GGA-PBE predicts that sudburyite (PdSb) has a volume of 21.1 Å³ per atom. Measurements on it find a volume of 20.10 Å³/atom (diffraction).

GFN1-xTB (tight binding) gives SnGe (I-4m2) a volume of 20.0 Å³ per atom.

MACE-MPA-0 (machine-learned potential) predicts that Cd3SSeTe (Imm2) has a volume of 30.8 Å³ per atom.

Vashishta (force field) gives orthorhombic tridymite (SiO2) (C2221) (+3% [010] uniaxial strain) a volume of 14.6 Å³ per atom. In the lab, unstrained SiO2 (C2221) shows a volume of 15.08 Å³/atom (diffraction).

PET-OMAD-S (machine-learned potential) predicts that TaNb3P4 (C2) (-3% biaxial strain in the (010) plane) has a volume of 15.1 Å³ per atom.

rSCAN gives LaAgO3 (Pm-3m) a volume of 13.3 Å³ per atom.

LDA gives ScInN2 (P3m1) (+2.4% biaxial strain in the (0001) plane) a volume of 14.2 Å³ per atom.

MACE-MPA-0 (machine-learned potential) predicts that TiNbMo2 (Fm-3m) has a volume of 16.6 Å³ per atom.

GGA-PBEsol gives Ge5STe4 (I4/mmm) (at 4 GPa) a volume of 23.1 Å³ per atom.

GGA-PBEsol gives Ga3AsSb2 (I-4m2) (biaxial ε∥ = +1.5%, (001) plane) a volume of 27.0 Å³ per atom.

PET-OMat-S (machine-learned potential) gives Pd3Ga7 (Im-3m) a volume of 17.8 Å³ per atom.

GGA-PBEsol gives LuNi4P2 (P42/mnm) (biaxial ε∥ = +0.75%, (100) plane) a volume of 12.3 Å³ per atom.

PET-OMat-S (machine-learned potential) predicts that Na3AsS4 (I-43m) has a volume of 22.6 Å³ per atom.

GGA-PBE gives In2GaAlN4 (P-42m) a volume of 13.5 Å³ per atom.

SevenNet-l3i5 (machine-learned potential) predicts that Mg2AgSn2 (I41/amd) has a volume of 23.9 Å³ per atom.

LDA gives Ti2Ru4PtAl3 (R3m) (-3% [0001] uniaxial strain) a volume of 13.3 Å³ per atom.